Computed values

Within RPBE, Sr2NbTiO6 (#123) is found to have an electronic density of states near the Fermi level (within about 0.4 eV) of 0.197 states/eV per atom. Within rev-vdW-DF2, K4ZnP2 (#166) is found to have a V/N of 34 Å³/atom. Measurements on K4ZnP2 (R-3m) find a volume of 34.53 Å³/atom (diffraction). Within DFT (PBEsol), a (001)-oriented surface of S-phase MgCuAl2 (3.5 Å thick film) is found to have an electronic density of states near the Fermi level (within about 0.2 eV) of 0.772 states/eV per atom. Within TPSS, TiW (#221) is found to have an electronic density of states near the Fermi level (within about 0.4 eV) of 1.426 states/eV per atom. Within DFT (r2SCAN), the point defect Ge_Sn in Cu3Sn4O12 (#204) (12.5% Ge-doped) is found to have an electronic density of states near the Fermi level (within about 0.4 eV) of 0.229 states/eV per atom, an electron spin polarization in an energy window around E_F of 88.60 %, a cell spin magnetic moment of 2 μ_B and a largest on-site spin moment of 0.227 μ_B. Cu substituting for Zn (site 5 of 5) in MgZn5O6 (Cm) (1 in 15) was studied in r2SCAN+D3(BJ), where its cell spin magnetic moment equals 1 μ_B and its largest on-site spin moment equals 0.660 μ_B. Bi substituting for Si (site 1 of 2) in Ge3Si3N8 (C2) (1 in 6) was studied in DFT (r2SCAN), where its cell spin magnetic moment equals 1 μ_B and its largest on-site spin moment equals 0.163 μ_B. Within rVV10, the point defect Sb_Te (site 4 of 4) in Mo3ReTe8 (#25) (12.5% Sb-doped) is found to have an electronic density of states near the Fermi level (within about 0.4 eV) of 0.540 states/eV per atom. A neutral P-on-As antisite (next to 1 Al and 3 In) in In3AlGa2P3As3 (P31m) (36-atom cell, from the pure elements) was studied in PET-OMat-S+D3(BJ) (machine-learned potential), where its defect formation enthalpy ΔH_f equals -0.3 eV. The (010) surface of AlGaAs2 (Cm) (9.9 Å film) was studied in AM05, where its electron affinity χ equals 3.7 eV. The point defect Ni_Ag (site 2 of 3) in Ag3Cu3Sn2 (#6) (8.33% Ni-doped) was studied in optB88-vdW, where its electronic density of states near the Fermi level (within about 0.4 eV) equals 0.264 states/eV per atom. Within r2SCAN+D3(BJ)-ATM, cubic BaTiO3 is found to have a V/N of 13 Å³/atom. In the lab, it shows a volume of 12.89 Å³/atom (diffraction). Within hybrid DFT (HSE06), the (010) surface of Mg5ZnO6 (Cmmm) (12.7 Å film) is found to have an ionization energy of 5.5 eV. Within DFT (PBEsol), the neutral point defect V_Hf in ordered Hf0.25Zr0.75O2 (#115) (48-atom host supercell) is found to have a computed largest E_g near the Fermi energy of 3.379 eV and a computed highest occupied to lowest unoccupied eigenvalue gap of 0.160 eV. Within SevenNet-0 (machine-learned potential), a (001)-oriented surface of MnP-type PdSi (#62) (15.2 Å thick film) is found to have an E_surf of 1.1 J/m^2. Within DFT-LDA, the (100) surface of Zr3Ga2 (P4/mbm) (10.9 Å film) is found to have an electronic density of states near the Fermi level (within about 0.2 eV) of 1.289 states/eV per atom. TaTiO4 (#65) was studied in SevenNet-0 (machine-learned potential), where its V/N equals 11 Å³/atom. Within DFT (PBEsol), the (010) surface of TiGeSi (C2/c) (4.2 Å film) is found to have a work function φ of 4.6 eV. The point defect Al_Ni in NiCuSb2 (#164) (16.7% Al-doped) was studied in DFT-LDA, where its electronic density of states near the Fermi level (within about 0.4 eV) equals 0.408 states/eV per atom. YAuZn4 (#191) was studied in WC, where its electronic density of states near the Fermi level (within about 0.4 eV) equals 0.400 states/eV per atom. Within HSE06@PBE, a two-dimensional structure of ordered MoSe1.5Te0.5 is found to have a computed energy gap of 1.8 eV. Within optB88-vdW, N substituting for O (next to 3 Ir) in WIr3O8 (R-3) (6.25% N) is found to have an electronic density of states near the Fermi level (within about 0.4 eV) of 0.248 states/eV per atom. Within AM05, the point defect Ta_Mo in C15 ZrMo2 (sublattice concentration 1/16) is found to have an electronic density of states near the Fermi level (within about 0.4 eV) of 0.628 states/eV per atom. Within DFT (PBEsol), a (110)-oriented surface of FeSi-type PtGa (3.5 Å thick film) is found to have a computed energy gap of 0.0 eV. Measurements on bulk PtGa (B20, P213) find a band gap of 0 eV (a metal, no gap).